Simulation summary

Calculations on CaPbF6 (space group Fm-3m) with r²SCAN yield a V/N of 20.0 A^3/atom.
Calculations on Y4Cu5Ge3 (space group P-6m2) with r²SCAN yield a V/N of 18.9 A^3/atom.
With HSE, we obtain for La2CeAs3 (space group P-3m1) a V/N of 29.2 A^3/atom.
With r2SCAN+rVV10, we obtain for CsZnScS3 (space group Cmcm) a V/N of 24.6 A^3/atom.
With r²SCAN, we obtain for Ta3VC4 (space group R-3m) a V/N of 10.6 A^3/atom.
Calculations on beta-NiZn (space group Pm-3m) (spin-unpolarized) with r²SCAN yield a V/N of 11.6 A^3/atom. In the lab, NiZn (Pm-3m) shows a volume of 12.30 Å³/atom (diffraction).
With r²SCAN, we obtain for CoTeO2F2 (space group I4_1md) a V/N of 13.3 A^3/atom.
With r2SCAN+U, we obtain for Rb3NiF5 (space group P4/mmm) a V/N of 17.8 A^3/atom.
With r2SCAN+rVV10, we obtain for RbNi3BiS2 (space group R-3m) a V/N of 22.3 A^3/atom.
Calculations on NaCrF6 (space group R-3) with r²SCAN yield a V/N of 13.7 A^3/atom.
With r²SCAN, we obtain for TlWCl5 (space group C2/m) a V/N of 26.8 A^3/atom.
With r²SCAN, we obtain for Na2AgAs (space group Cmcm) a V/N of 22.7 A^3/atom. As measured, Na2AgAs (C2221) has a volume of 22.60 Å³/atom (diffraction).